With DFT (PBEsol), we obtain for hexagonal WC (P-6m2) (+3% biaxial strain in the (0001) plane, other dimensions held) (remark: without LO-TO splitting) an ω<sub>max</sub>(Γ) of 571 cm-1.
In the lab, ZnS (P63mc) at ambient pressure shows an electron mass of 0.28 m_e (experimental value quoted from Madelung's 1992 compilation). With mBJ, we obtain for wurtzite zinc sulfide (P6<sub>3</sub>mc, hexagonal) (at 10 GPa) a conduction-band effective mass of 0.28 m0.
With vdW-DF-cx, we obtain for trigonal Al1 Ga1 N2 (P3m1, trigonal) a theoretical minimum vertical band gap of 2.850 eV.
In experiments on La (P63/mmc), the Poisson's ratio is 0.28 (dhcp, 300 K), the longitudinal speed of sound is 2770 m/s (α) and the transverse speed of sound is 1.486 km/s (293 K). Calculations on dhcp La (P63/mmc) with DFT (r2SCAN) yield an elastic tensor component C<sub>13</sub> of 9.81 GPa, an elastic tensor component C<sub>33</sub> of 48.69 GPa, an elastic tensor component C<sub>44</sub> of 12.34 GPa, a VRH Poisson's ratio of 0.250, a longitudinal sound speed in the polycrystalline material of 2.589 km s⁻¹ and a transverse wave speed c<sub>T</sub> in a polycrystalline solid of 1.494 km s⁻¹.